r2SCAN meta-GGA gives MgRuSb (P4/nmm) a bulk modulus B_0 of 97 GPa.

r2SCAN+rVV10 predicts that Pd5Cu3 (Cmmm) has an enthalpy of formation of -0.07 eV atom⁻¹.

r2SCAN meta-GGA gives Hf2TaC2 (C2/c) an enthalpy of formation of -0.82 eV atom⁻¹.

HSE06 hybrid DFT gives pyrochlore thulium dititanate an average volume per atom of 11.3 Å3/atom.

r2SCANh predicts that BiGa26N27 (Fm-3m) has a theoretical energy gap of 1.95 eV.

HSE06 hybrid DFT gives Cu6Zn3Sn3Se4S8 (Cm) a theoretical direct gap E_g^dir of 1.02 eV, a theoretical E_g (with SOC) of 1.01 eV, a theoretical density of 4.91 g/cm^3 and an E_compound − E_competing phases of 9 meV per atom.

r2SCAN meta-GGA predicts that BaSeF (C2/m) has a theoretical density of 5.28 g/cm^3, an E_compound − E_competing phases of -5 meV per atom and an atomization energy per atom of 4.73 eV atom⁻¹.

r2SCAN meta-GGA predicts that LaUO4 (Fddd) (remark: the magnetic order is undecided) has a magnetic moment of 0.17 Bohr magnetons per atom.

G₀W₀@r2SCAN (with r2SCAN's spin-orbit coupling added) predicts that YSbS3 (P21/c) has a theoretical minimum direct band gap (G0W0+SOC) of 2.88 eV and a theoretical ΔE_g (direct minus fundamental, SOC-corrected G0W0) of 0.55 eV.

r2SCAN, of the electrons alone, at long wavelengths gives eulytite (bismuth orthosilicate) an optical refractive index of 1.983 and an optical birefringence of 0.000. As measured, it has a refractive index of 2.05 (at 589 nm).

rev-vdW-DF2 gives BaPt (P63/mmc) a surface energy of the most stable facet and termination of 0.62 J m-2 and a work function Φ for the most stable facet and termination of 2.49 eV.

band alignment in G0W0 (on r2SCAN's bands) gives barium thiocyanate(100) (C2/c) (remark: about 0.4 eV less on a face of like energy) an IP (G0W0, most stable surface) of 8.33 eV and an electron affinity χ of the lowest-energy surface from G_0W_0 of 1.75 eV.

r2SCAN meta-GGA predicts that BaPt2Zn9(110) (I41/amd) has a γ_surf of 0.95 J m-2.

r2SCAN meta-GGA predicts that CaY3Ir8(0001) (R3m) has a non-dissociative N2 adsorption energy with the r2SCAN functional of -0.43 eV.

r2SCAN+rVV10 gives ZnAsS3 (C2/m) (remark: no self-trapped carrier was found) an E_ST (hole) of 0.00 eV.

r2SCAN meta-GGA predicts that Sc3Ti5N8 (R-3m) has an enthalpy of formation of -2.03 eV atom⁻¹.